| Compound | Space group | Case | Method | Remark | Calculated VBM–CBM gap [eV] | observed |
|---|---|---|---|---|---|---|
| MgCu3O4 | No. 38 | lattice fixed to that of MgSn3O4 | LDA+U | - | 0.0 | - |
| AlOCl | - | sheet, on the lattice of FeOCl | DFT (PBE) | - | 5.7 | - |
| Si3Ge2C3 | No. 35 | - | DFT-LDA | - | 0.0 | - |
| ordered Hf0.5Zr0.5O2 | No. 14 | - | DFT (PBE) | - | 3.7 | - |
| ordered Ge0.0625Si0.9375 | No. 38 | (010) in-plane biaxial strain of +1.5% | PBE0@PBE | - | 1.7 | - |
| chromium difluoride | No. 14 | - | HSEsol | - | 3.7 | - |
| MgZnAs2O7 | C2/m | C2 order with 67% unlike pairs | HSE06@PBE | doubtful: the cells may differ in a second way, such as a distortion that only some of them made, so their differences needn't come from the stated change | 4.4 | - |
| rhombohedral Bi2Se3 | R-3m | -2% biaxial strain in the (0001) plane | r2SCAN+rVV10 | - | 0.5 | unstrained Bi2Se3 (trigonal layered, R-3m): band gap = 0.2 eV (optical measurement) |
| W3TaS7Se | P3m1 | on the lattice of W3VS7Se | PBE+rVV10L | - | 0.0 | - |
| Zn7HgSe6Te2 | No. 38 | - | r2SCAN+D3(BJ) | - | 1.2 | - |
| W3MoGe3Si5 | P4mm | - | DFT (PBE) | - | 0.0 | - |
| La2V2O9 | C2/m | at 10 GPa | DFT (PBE) | doubtful: the k-points may have missed a band edge, or a crossing of bands | 0.0 | - |
| stishovite (silicon dioxide) | - | - | revTPSS | - | 5.5 | optical gap = 8.75 eV (single crystal, 290 K, optical absorption threshold) |
| TiZrO4 | R-3m | - | DFT (PBEsol) | - | 1.5 | TiZrO4 (alloy, Pbcn): band gap = 3.65 eV (diffuse reflectance at room temperature) |
| AlBN2 | No. 25 | - | HSE06@PBE | - | 3.9 | - |
| rock salt lead(II) telluride | - | under an applied pressure of 1.5 GPa | DFT-LDA | - | 0.5 | PbTe (Fm-3m) at ambient pressure: band gap = 0.3 eV (approximate) |
| ordered Ga0.5Al0.5N | No. 8 | +0.5% uniaxial strain parallel to [010] | HSE06@PBE | - | 4.3 | - |
| dipotassium disulfide | No. 189 | - | HSE06@PBE | - | 2.5 | - |
| RuVO3 | R3c | - | PBE+rVV10L | not the ground state | 0.0 | - |
| LuBiTi2O6 | P4/mmm | - | HSE06 hybrid DFT | - | 0.0 | - |
| HfMoS4 | - | sheet, under an in-plane biaxial strain of +1.5% | DFT-LDA | - | 0.0 | - |
| ordered Sn0.25Ge0.75O2 | No. 71 | - | DFT (PBE) | - | 1.2 | - |
| cinnabar-type CdTe | P3121 | +3% biaxial strain in the (10-10) plane | B3LYP | doubtful: the step to a band edge, which was taken from another method's bands, may not hold here | 0.8 | unstrained CdTe (cubic, F-43m): band gap = 1.44 eV (direct) |
| half-Heusler ScNiSb | F-43m | - | HSEsol | - | 0.4 | band gap = 0.38 eV (Arrhenius fit of resistivity) |
| tetragonal perovskite barium titanium oxide | - | (001) in-plane biaxial strain of -1% | GW (G0W0@PBE) | - | 3.4 | unstrained BaTiO3 (tetragonal, P4mm): band gap = 3.2 eV |
| HfZr2TiO8 | No. 82 | - | GW (G0W0@PBEsol) | - | 5.3 | - |
| CoNi3Si8 | No. 221 | - | AM05 | - | 0.0 | - |
| Ti4AlSi3 | Pm | -2.4% biaxial strain in the (010) plane, other dimensions held | DFT (PBEsol) | - | 0.0 | - |
| ordered Ge1.5Si1.5N4 | No. 146 | -1.5% uniaxial strain parallel to [0001] | HSE06@PBE | - | 4.6 | - |
| zinc selenogallate | No. 82 | lattice fixed to that of CdGa2Se4 | DFT (PBE) | - | 1.1 | unstrained ZnGa2Se4 (defect chalcopyrite, I-4): band gap = 2.2 eV (298 K, approximate) |
| WHf2ReS5Se3 | No. 6 | - | rev-vdW-DF2 | - | 0.0 | - |
| WMo2N3 | C2/m | +6.75% shear strain between [001] and [010] | DFT (PBE) | - | 0.0 | - |